- rhombohedral KVO2 (space group #166): r2SCAN volume 12 Å³ per atom
- triclinic SiNHCl7 (space group #1): r2SCAN+D4 volume 25 Å³ per atom
- monoclinic Pb(VO)2(PO4)2 (space group #14): r2SCAN+U volume 13 Å³ per atom; vs measured: volume = 12.56 Å³/atom (diffraction)
- monoclinic Th3C2N3 (space group #8): PBE volume 17 Å³ per atom
- triclinic Ba2CrF6 (space group #2): r2SCAN+U volume 15 Å³ per atom
- rhombohedral RbSnCl3 (space group #160): r2SCAN volume 52 Å³ per atom
- monoclinic Tl2PtI4Cl2 (space group #14): r2SCAN+rVV10 volume 33 Å³ per atom
- rhombohedral BaSrS2 (space group #166): r2SCAN+rVV10 volume 30 Å³ per atom
- KNaH2 (space group P4/mmm): r2SCAN volume 19 Å³ per atom
- tetragonal Na2CdO2 (space group #137): r2SCAN volume 15 Å³ per atom
- NaTe (space group P42/mnm): r2SCAN+rVV10 volume 40 Å³ per atom
- tetragonal BaMg4GeAs2 (space group #123): r2SCAN+rVV10 volume 24 Å³ per atom
- monoclinic Sr2TaO3(BO3) (space group #11): r2SCAN volume 14 Å³ per atom
- Y3Ir2Pt2Ga4 (space group Immm): PBE volume 19 Å³ per atom
- cubic La2Re2O7 (space group #227): r2SCAN volume 13 Å³ per atom
- monoclinic CoPS (space group #14): r2SCAN volume 13 Å³ per atom